Within PBEsol, a (001)-oriented surface of orthorhombic SrHfO3 (strontium hafnate) in Pnma (thickness t = 11.5 Å) is found to have an EA of 2.0 eV.

A (11-20)-oriented surface of trigonal ScGaAlN3 in P3m1 (thickness t = 9.2 Å) was studied in PBEsol, where its EA equals 3.4 eV.

Within PBEsol, a (10-10)-oriented surface of wurtzite aluminium phosphide (thickness t = 13.4 Å) is found to have an EA of 4.1 eV.

A two-dimensional crystal of trigonal ordered GaSe0.5S0.5 in P-3m1 (1-layer) was studied in optB88-vdW (remark: doubtful), where its EA equals 4.3 eV.

Within PBE0@PBE, a two-dimensional crystal of tungstenite (tungsten disulphide) in P6_3/mmc (number of layers: 2) is found to have an EA of 3.3 eV. In experiments on WS2 (R3m), the electron affinity is 3.62 eV (film, 1 layer, inverse photoemission with UPS).

Within HSE06@PBE, a (10-10)-oriented surface of wurtzite Si0.5Ge0.5 in P6_3mc (10.2 Å layer with hydrogen surface passivation) is found to have an EA of 3.3 eV.

Within PBE+D3, a two-dimensional crystal of trigonal ordered InSe0.5S0.5 in P-3m1 (1-layer) (remark: doubtful) is found to have an EA of 4.7 eV.

Within HSE06@PBE, a two-dimensional crystal of monoclinic Sb2S3 (antimony(III) sulfide) in C2/m (number of layers: 2) is found to have an EA of 4.6 eV.